Computed values

We ran PBE on LaMnAu₂ [P4/mmm] (ε_biax = +2% in the (001) plane, all other strains zero) and found that its magnetization M is 1.03 μ_B/atom.
We ran LDA on Hf₃ReS₄Se₄ [P3m1] (at p = 4 GPa) and found that its magnetization M is 0.00 μ_B/atom.
We ran PBEsol on Mn₅CdS [P4/mmm] (with the lattice vectors of Mn₅CdSe) and found that its magnetization M is 0.00 μ_B/atom.
We ran PBE on HfTaFe₄ [P6₃mc] and found that its magnetization M is 0.96 μ_B/atom.
When PbFe₂SnO₆ [P4/mmm] (at p = 1.5 GPa) is calculated with r2SCAN, the magnetization M is 0.73 μ_B/atom.
When RbKRhF6 [F-43m] (-1.5% uniaxial strain along [001]) is calculated with PBE, the magnetization M is 0.11 μ_B/atom.
We ran SCAN on TiCu₃O₄ [P2/m] (at p = 1.5 GPa) and found that its magnetization M is 0.12 μ_B/atom.
When CoAl [Pm-3m] (on the lattice of IrAl) is calculated with LDA, the magnetization M is 0.00 μ_B/atom.
We ran PBEsol on sarcopside-type Ni₃P₂O₈ [P2₁/c] (at p = 9 GPa) and found that its magnetization M is 0.46 μ_B/atom.
When MnRhLi₂ [Fm3̄m] (at p = 3 GPa) is calculated with LDA, the magnetization M is 1.12 μ_B/atom.
We ran r2SCAN on TbTe [I4/mmm] (remark: not the ground state) and found that its magnetization M is 0.00 μ_B/atom.
We ran PBEsol on Fe₃PdPtNi [P4mm] (with the lattice vectors of Fe₃CoPtNi) and found that its magnetization M is 1.62 μ_B/atom.
When manganese monosulfide (MnS) [P6₃/mmc] (-1.6% uniaxial deformation along [112̄0]) is calculated with PBE, the magnetization M is 0.00 μ_B/atom.
When CaCoOS [Cmcm] is calculated with AM05, the magnetization M is 0.64 μ_B/atom.
When SrPbRu₂O₆ [Fm3̄m] (with the lattice vectors of SrCaRu₂O₆) is calculated with PBEsol+U (remark: doubtful), the magnetization M is 0.35 μ_B/atom.
We ran HSE06 on Sr2RuSnO6 [P4/mmm] (at 5 GPa) and found that its magnetization M is 0.20 μ_B/atom.
We ran LDA on TiCo₂ [Fd3̄m] (with the lattice vectors of ZrCo₂) and found that its magnetization M is 0.00 μ_B/atom.
When NiAsO₃ [R3c] is calculated with PW91 (remark: not the ground state), the magnetization M is 0.36 μ_B/atom.
We ran LDA on V₃MoO₆ [R3] and found that its magnetization M is 0.30 μ_B/atom.
We ran r2SCAN on Cu₃Zn₂O₅ [R3̄m] and found that its magnetization M is 0.30 μ_B/atom.
When BaLaMn2O6 [P4/mmm] (spins ferromagnetic) is calculated with LDA, the magnetization M is 0.70 μ_B/atom. Measurements on BaLaMn2O6 (A-site ordered perovskite, tetragonal, P4/mmm) find a saturation moment per atom of 0.6 μB (in 5 T field, magnetization).
We ran LAK on TiAu₂ [I4/mmm] and found that its magnetization M is 0.16 μ_B/atom.
We ran LDA on PbCrO₃ [Pm3̄m] (remark: not the ground state) and found that its magnetization M is 0.37 μ_B/atom.
We ran PBE on MnHgS2 [P3m1] (on the lattice of CdHgS2) and found that its magnetization M is 1.25 μ_B/atom.
We ran LDA on AgNi [P3m1] and found that its magnetization M is 0.24 μ_B/atom.
When a nanosheet of vanadium(IV) sulfide (VS₂) (uniaxial strain ε_xx = -1.5%, x ∥ shortest lattice vector) is calculated with PBE, the magnetization M is 0.31 μ_B/atom.
When CsVI₃ [P6₃/mmc] (alternating spin-up and spin-down (101̄0) planes) is calculated with PBEsol, the magnetization M is 0.00 μ_B/atom.
When Fe4PtNi3 [C2/m] (+2% biaxial strain in the (001) plane, other dimensions held) is calculated with PBEsol, the magnetization M is 1.61 μ_B/atom.
When a nanosheet of nickel dichloride (NiCl₂) (isotropic in-plane strain of +2.4%) is calculated with PBE, the magnetization M is 0.67 μ_B/atom.
We ran PBE on lanthanum cobalt oxide (LaCoO₃) [Imma] and found that its magnetization M is 0.27 μ_B/atom. Measurements on LaCoO3 (phase not stated) find a saturation moment per atom of 0.12 μB (10 K, tensile-strained epitaxial film on LSAT(110), magnetization curve).
We ran LDA on Fe₃RhN [Pm3̄m] (+1.6% (111) biaxial strain) and found that its magnetization M is 1.42 μ_B/atom. As measured, unstrained Fe3RhN (Pm-3m) has a net moment of 1.66 μB/atom (from the saturation magnetisation).
We ran r2SCAN on V₇MnO₁₂ [R3̄] and found that its magnetization M is 0.90 μ_B/atom.